First-principles data

In3Te4 in R-3m, #166, uniaxially strained by +1.5% along [0001] | rVV10 | average volume per atom: 33 Å^3/atom
ordered VS0.8Se1.2 in P3m1, #156, uniaxially strained by -2.4% along [1-100] | r2SCAN+D3(BJ) | average volume per atom: 18 Å^3/atom
C8H16N2O8S2 in P-1, #2 | rVV10 | average volume per atom: 9 Å^3/atom; vs observed: volume = 9.32 Å³/atom (295 K, diffraction)
Zn2Pb5S5Se2 in Cm | DFT-PBEsol | average volume per atom: 26 Å^3/atom
SnSi5N8 in Pm | DFT-HSE06 | average volume per atom: 11 Å^3/atom
Hf7Ru in I4/mmm, #139 | DFT-PBEsol | average volume per atom: 20 Å^3/atom
Cu2Ni5V in I4/mmm, #139 | SevenNet-0 (machine-learned potential) | average volume per atom: 11 Å^3/atom
ordered Ta0.5Nb2.5W2Al in I4mm, #107 | PET-OMat-S (machine-learned potential) | average volume per atom: 17 Å^3/atom